Simulation summary

According to HSE03, TiNb₅ in Cmmm (remark: without LO-TO splitting) has a highest-frequency Γ mode without LO–TO splitting of 223 1/cm.
According to DFT (PBEsol), chalcopyrite ZnSnAs2 in I-42d (+1% biaxial strain in the (001) plane, other dimensions held) (remark: without LO-TO splitting) has a highest-frequency Γ mode without LO–TO splitting of 229 1/cm.
At the PET-OMat-S (machine-learned potential) level, Al₆PAs₅ in P4̄m2 (remark: without LO-TO splitting) shows a highest-frequency Γ mode without LO–TO splitting of 427 1/cm.
According to Stillinger-Weber (force field), Hg₂ZnSeTe₂ in Imm2 (uniaxial ε_[100] = -3.6%, ε⊥ = 0) (remark: without LO-TO splitting) has a highest-frequency Γ mode without LO–TO splitting of 305 1/cm.
According to HSE06 hybrid DFT, Y2ZnAl in P4/mmm (remark: without LO-TO splitting) has a highest-frequency Γ mode without LO–TO splitting of 236 1/cm.
According to DFT (PBEsol), Mg₂NH in R3̄m (remark: without LO-TO splitting) has a highest-frequency Γ mode without LO–TO splitting of 817 1/cm.
At the r2SCAN meta-GGA level, Mn3Pt2 in P4/mmm (+2% uniaxial strain along [100]) (remark: not the ground state; doubtful; without LO-TO splitting) shows a highest-frequency Γ mode without LO–TO splitting of 258 1/cm.
At the DFT (PBEsol) level, In6PAs3Sb2 in P-4m2 (remark: without LO-TO splitting) shows a highest-frequency Γ mode without LO–TO splitting of 286 1/cm.
According to PET-OMat-S (machine-learned potential), BaPtAl₂ in R3m (remark: without LO-TO splitting) has a highest-frequency Γ mode without LO–TO splitting of 347 1/cm.
At the DFT (PBEsol) level, PbLaS2F in P4/nmm (on the lattice of BaLaS2F) (remark: without LO-TO splitting) shows a highest-frequency Γ mode without LO–TO splitting of 340 1/cm.
According to SevenNet-l3i5 (machine-learned potential), BaZnGa in P-6m2 (remark: without LO-TO splitting) has a highest-frequency Γ mode without LO–TO splitting of 108 1/cm.
At the MACE-MPA-0 (machine-learned potential) level, PtPdGeSi in Pmn2₁ (remark: without LO-TO splitting) shows a highest-frequency Γ mode without LO–TO splitting of 340 1/cm.
At the r2SCAN meta-GGA level, Sr₃Bi₂ in R3̄ (remark: without LO-TO splitting) shows a highest-frequency Γ mode without LO–TO splitting of 139 1/cm.
According to r2SCAN meta-GGA, hcp Co in P63/mmc (+1% uniaxial strain along [1-100]) (remark: doubtful: the result may have an error that comes from the set-up or the analysis; without LO-TO splitting) has a highest-frequency Γ mode without LO–TO splitting of 128 1/cm.
At the PET-OMat-S+D3(BJ) (machine-learned potential) level, SnSi₄C₅ in R3m (remark: without LO-TO splitting) shows a highest-frequency Γ mode without LO–TO splitting of 930 1/cm.
At the DFT (PBEsol) level, ε-TiO (under biaxial strain of -2.4% in the (101̄0) plane) (remark: without LO-TO splitting) shows a highest-frequency Γ mode without LO–TO splitting of 612 1/cm.
According to MACE-MPA-0 (machine-learned potential), CrMoSi₄C₆ in P3m1 (remark: without LO-TO splitting) has a highest-frequency Γ mode without LO–TO splitting of 717 1/cm.
At the MACE-MPA-0 (machine-learned potential) level, Al₂CO in R3̄m (remark: without LO-TO splitting) shows a highest-frequency Γ mode without LO–TO splitting of 673 1/cm.
At the DFT (PBEsol) level, ScAu₄Sn in P6/mmm (remark: without LO-TO splitting) shows a highest-frequency Γ mode without LO–TO splitting of 236 1/cm.
At the DFT (PBEsol) level, HfIrCu₄ in F4̄3m (remark: without LO-TO splitting) shows a highest-frequency Γ mode without LO–TO splitting of 373 1/cm.
According to DFT (PBEsol), In₃GaPAs₃ in R3m (remark: without LO-TO splitting) has a highest-frequency Γ mode without LO–TO splitting of 311 1/cm.
According to DFT (PBEsol), InGa₅Sb₆ in P3m1 (under biaxial strain of -2% in the (101̄0) plane) (remark: without LO-TO splitting) has a highest-frequency Γ mode without LO–TO splitting of 223 1/cm.
At the r2SCAN meta-GGA level, WP₂ in Cmc2₁ (under biaxial strain of +1% in the (100) plane) (remark: without LO-TO splitting) shows a highest-frequency Γ mode without LO–TO splitting of 530 1/cm. Experimentally, unstrained WP2 (Cmc21) has a highest zone-centre phonon of 550 cm⁻¹ (single crystal, Raman scattering).
At the r2SCAN meta-GGA level, Cu₅In in C2/m (under biaxial strain of -3% in the (001) plane) (remark: without LO-TO splitting) shows a highest-frequency Γ mode without LO–TO splitting of 243 1/cm.
According to SevenNet-l3i5 (machine-learned potential), TaAl₂Cu in P4/mmm (remark: without LO-TO splitting) has a highest-frequency Γ mode without LO–TO splitting of 366 1/cm.
At the r2SCAN meta-GGA level, CdHg4S5 in I-4 (remark: without LO-TO splitting) shows a highest-frequency Γ mode without LO–TO splitting of 280 1/cm.
At the r2SCAN+D4 level, Al₃BN₄ in P4̄3m (under biaxial strain of -0.5% in the (110) plane) (remark: without LO-TO splitting) shows a highest-frequency Γ mode without LO–TO splitting of 798 1/cm.
At the r2SCAN+D3(BJ) level, CuZn₂AlS₄ in I4̄2m (remark: without LO-TO splitting) shows a highest-frequency Γ mode without LO–TO splitting of 444 1/cm.
According to vdW-DF2, Na₂InGaTe₄ in I4̄2m (remark: without LO-TO splitting) has a highest-frequency Γ mode without LO–TO splitting of 187 1/cm.
According to r2SCAN+D3(BJ), ScAlF₆ in Fm3̄m (keeping the YAlF₆ lattice) (remark: without LO-TO splitting) has a highest-frequency Γ mode without LO–TO splitting of 564 1/cm.
At the DFT (PBEsol) level, Rb₂ScO₆Cl in Fm3̄m (remark: without LO-TO splitting) shows a highest-frequency Γ mode without LO–TO splitting of 611 1/cm.
At the PBEsol+D3(BJ) level, Rb₂AuH₅ in I4mm (remark: without LO-TO splitting) shows a highest-frequency Γ mode without LO–TO splitting of 2033 1/cm.